Computed values

When CO (P213) at ambient pressure is measured, the highest zone-centre phonon is 2139 cm⁻¹ (Raman scattering). When α-carbon monoxide (at a pressure of 1.5 GPa) is calculated with rVV10 (remark: without LO-TO splitting), the highest Γ-point phonon frequency is 2109 1/cm.
We ran PBE0 on AsB$_3$O$_6$ (space group C2, monoclinic) and found that its computed VBM–CBM gap is 6.9 eV.